Au3VTe4 (space group P-43m) | r2SCAN+rVV10 | volume per atom: 29.4 Å3/atom
ScV2MoC3H (space group R3m) | r²SCAN | volume per atom: 9.9 Å3/atom
CoFe2TeSe2 (space group Pmmn) | r²SCAN | volume per atom: 23.6 Å3/atom
SrMgZn2O4 (space group Pmn2_1) | r²SCAN | d_h: 1.3 pC/N | lowest principal piezoelectric d coefficient (E ∥ polar axis): -8.6 pC/N | max. piezoelectric shear coefficient d_shear: 21.1 pC/N | highest piezoelectric coupling k² for thickness-shear vibration: 18.3 %
Co2Al4O9 (space group P-3c1), temperature: 300 | r²SCAN | lattice thermal conductivity along the c axis at 300 K (BTE, r2SCAN): 27.97 W/m-K
RbNaMo2O4 (space group R-3m) | r2SCAN+U | bulk elastic modulus: 107 GPa
BaIrSi3 (space group I4mm), (102)-oriented surface | r²SCAN | surface energy per unit area: 1.04 J/m^2
WMoO6 (space group P2_1/c), no spin | r²SCAN | volume per atom: 13.3 Å3/atom
AlSb (space group F-43m) | HSE | formation energy: -0.29 eV/atom; vs lab value: formation enthalpy = -50.4 kJ/mol (zincblende, 298.15 K)
AgMnO4 (space group I4_1/a) | r²SCAN | volume per atom: 12.2 Å3/atom; vs lab value: AgMnO4 (P21/c): volume = 13.95 Å³/atom (diffraction)
CsB2C12 (space group P6/m) | r2SCAN, at 300 K with vibrations | vibrationally corrected r²SCAN volume at 300 K: 16.24 Å3/atom
GaCrO3 (space group R3c), (11-20) surface | r²SCAN | ionization potential (IP): 5.63 eV
Na2NiHfO4 (space group P2/c), temperature: 300 | r2SCAN+U (remark: without scattering by spins) | lattice thermal conductivity along the most conductive direction at 300 K (BTE, r2SCAN+U): 7.16 W/m-K | average lattice thermal conductivity of the isotopically pure crystal at 300 K (BTE, r2SCAN+U): 5.69 W/m-K | κ_ph,a (300 K, r2SCAN+U BTE): 4.60 W/m-K | κ_lat,b (300 K, BTE, r²SCAN+U): 5.52 W/m-K | phonon thermal conductivity in the c direction at 300 K from the BTE with r2SCAN+U force constants: 7.16 W/m-K
YB (space group P63/mmc) | r2SCAN+rVV10 (remark: the magnetic order is undecided) | max. atomic moment: 0.02 μ_B | saturation magnetic polarisation J_s: 0.02 T | Fermi-level spin polarization magnitude: 9 %
Pb2HfTiO6 (space group R3m), (10-10)-oriented surface | r²SCAN | surface energy per unit area: 1.05 J/m^2
Ga4Hf3Sn2O16 (space group C2/m) | r²SCAN | calculated density: 7.21 g/cc | decomposition energy ΔE_d (compound minus competing phases): 37 meV/atom | cohesive energy: 5.91 eV/atom
Sc6Zr2CN6 (space group Fm-3m) | r²SCAN | formation energy: -1.84 eV/atom
BiInP2S6 (space group R3) | G0W0 with spin-orbit coupling | calculated bandgap energy: 2.22 eV
AcP (space group Fm-3m) | r2SCAN+rVV10 | shear modulus G: 45 GPa | Young's modulus E: 112 GPa
BeAl2SiAs4 (space group I-4), (121) surface | r²SCAN | surface energy per unit area: 0.98 J/m^2
La2C3 (space group I-43d), (111)-oriented surface | r²SCAN (remark: perhaps lowered by a distortion) | surface energy per unit area: 1.03 J/m^2
AgCuMgGeTe4 (space group I-4), temperature: 900, bands: hse06, carriers: holes, doping: 19 | strained cells' stresses (r2SCAN) | longitudinal modulus used as AMSET input: 69 GPa
Y3Cu2Al7 (space group R-3m) | r²SCAN | ρ_ph(300 K) along the best-conducting direction (r2SCAN, SOC-corrected where applicable): 20.32 μΩ-cm
Ag3Ge5As6 (space group I-43m) | HSE | volume per atom: 22.1 Å3/atom